compound & symmetry & case & functional & remark & mean atomic volume [Å³ per atom] & measured \\
\hline
orthorhombic ordered Hf0.75Zr0.25O2 & Amm2 & under uniaxial strain of +1% in the [001] direction & PBEsol & - & 11.0 & - \\
zinc-blende CdS & F-43m & at a pressure of 2 GPa & Stillinger-Weber (force field) & - & 24.1 & CdS (F-43m) at ambient pressure: volume = 24.81 Å³/atom (diffraction) \\
CoCu3Al3 & R3m & - & MACE-MPA-0 (machine-learned potential) & - & 12.9 & - \\
zinc-blende ZnS & - & +0.5% equibiaxial strain in (111) & PET-OMat-S (machine-learned potential) & - & 20.3 & unstrained ZnS (F-43m): volume = 19.78 Å³/atom (diffraction) \\
monoclinic HfZr2TiO8 & C2/m & - & MACE-MPA-0 (machine-learned potential) & - & 12.5 & - \\
bcc Fe & - & - & LDA & - & 10.4 & volume = 11.64 Å³/atom (10 K, diffraction) \\
rock-salt TiN & - & - & optB88-vdW & - & 9.6 & volume = 9.49 Å³/atom (diffraction) \\
tetragonal CaNi2As2 & I4/mmm & - & r2SCAN & - & 16.4 & - \\
orthorhombic SbNbO4 & Pnna & - & PBE & - & 14.3 & SbNbO4 (Pna21): volume = 13.47 Å³/atom (diffraction) \\
zinc-blende SnC & F-43m & - & PBE & - & 16.5 & - \\
rhombohedral ordered Sn0.25Si0.75 & R3m & -0.75% equibiaxial strain in (0001) & PBEsol & - & 23.1 & - \\
orthorhombic Ta2O5 & Pmmn & +0.5% equibiaxial strain in (100) & PBEsol & - & 13.9 & unstrained Ta2O5 (Pmmm): volume = 12.73 Å³/atom (diffraction) \\
MnAs & P63/mmc & - & r2SCAN & doubtful & 17.4 & MnAs (Pnma): volume = 16.73 Å³/atom (diffraction) \\
tetragonal HfTi2N2O & I4mm & - & PBEsol & - & 10.2 & - \\
alpha-Ga2O3 & R-3c & under uniaxial strain of +1.2% in the [0001] direction & GFN1-xTB (tight binding) & - & 10.5 & unstrained Ga2O3 (C2/m): volume = 10.44 Å³/atom (273 K, diffraction) \\
Sb2O3 & P-3m1 & - & PBEsol & - & 13.9 & Sb2O3 (Fd-3m): volume = 17.17 Å³/atom (diffraction) \\